First-principles data

| crystal | space group | case | expt. | functional | remark | result |
|---|---|---|---|---|---|---|
| cubic La2BaSe4 | Fd-3m, #227 | - | - | PBEsol | - | directionally averaged hole effective mass (harmonic mean) 0.857 m_e; G_Hill 5.39 GPa; VRH Young's modulus 15.51 GPa; C11 44.06 GPa; C12 41.72 GPa |
| monoclinic Nb2Ba2O7 | C2/m, #12 | +1.5% uniaxial strain along [010] | - | PBEsol | - | lowest zone-center optical phonon frequency (negative if imaginary) 57.98 1/cm; one-third of the trace of the high-frequency dielectric tensor 3.341; polarization-averaged long-wavelength refractive index 1.828 |
| Cu2SnTe3 | Imm2 | +1% biaxial strain in the (010) plane | - | HSE06 | doubtful | calculated min. direct gap 0.276 eV |
| monoclinic InNa5O4 | P2/m, #10 | - | - | LDA | - | calculated VBM–CBM gap 1.4 eV |
| 2H-WS2 | - | -3% uniaxial strain along [1-100] | - | r2SCAN+D3(BJ) | - | E(ε) − E(0) 13.18 meV per atom; axial stress under uniaxial loading (tensile positive) -7.896 GPa |
| Sc6SbAs2Se3 | C2/m | - | - | PET-OMat-S (machine-learned potential) | - | E_f -1.4 eV/atom |
| rhombohedral ZnCN2 | R-3m, #166 | -1.6% biaxial strain in the (11-20) plane | unstrained ZnCN2 (I-42d): band gap 4.32 eV (indirect gap) | mBEEF | - | calculated VBM–CBM gap 2.7 eV |
| B2 AlRh | Pm-3m, #221 | -1% biaxial strain in the (111) plane | - | optPBE-vdW | without LO-TO splitting | top zone-centre optical mode 284 1/cm |
| monoclinic Ga3InSbAs3 | Pm, #6 | - | - | r²SCAN | without LO-TO splitting | top zone-centre optical mode 248 1/cm |
| monoclinic InPt5 | P2/m, #10 | - | - | HSE06 | - | mean atomic volume 16 A^3/atom |
| pyrite-type PtSb2 | - | -2.25% biaxial strain in the (001) plane | - | HSE06 | - | density of states within about 0.4 eV of the Fermi energy 0.075 states/eV per atom; E(ε) − E(0) 21.94 meV per atom; average in-plane normal stress (+ tensile, − compressive) -7.219 GPa |
| orthorhombic Ag5Co | Cmmm, #65 | - | - | vdW-DF2 | not the ground state | E_f 0.2 eV/atom |
| PbSiGe2 | Pmm2 | - | - | PET-OMat-S (machine-learned potential) | - | K_0 48 GPa |
| Ga | Cmcm | - | Ga (Cmce): highest zone-centre phonon 246 cm⁻¹ (Raman scattering) | LDA | without LO-TO splitting | top zone-centre optical mode 188 1/cm |
| orthorhombic NiFeMn2 | Pmm2, #25 | at 4 GPa | - | r2SCAN+rVV10 | - | mean atomic volume 10 A^3/atom |
| monoclinic GaAl2B2P5 | Cm, #8 | - | - | LDA | - | E_f -0.4 eV/atom |